Simulation summary

[revPBE] Mo, initial structure: Fmmm: electronic density of states near the Fermi level (within about 0.2 eV) = 0.629 states/eV per atom, mean Fermi speed = 7.648 10⁵ m/s, energy relative to bcc = -0.05 meV/atom
[HSE06@PBE] trigonal Cd1 Mg2 Te6 Zn3 (space group P3m1): computed minimum direct band gap = 1.848 eV
[GFN1-xTB (tight binding)] trigonal As1 Ga6 N5 (space group P31m), (0001) in-plane biaxial strain of +2.4%, no out-of-plane cell relaxation: E_strained − E_unstrained = 10.24 meV/atom, ⟨σ∥⟩ (tension positive) = 4.537 GPa
[PET-MAD-S 1.6+D3(BJ) (machine-learned potential)] β-BiI, biaxially strained by +1.2% in the (100) plane: volume = 41.2 A^3/atom; vs experiment: unstrained BiI (C2/m): volume 39.78 Å³/atom (diffraction)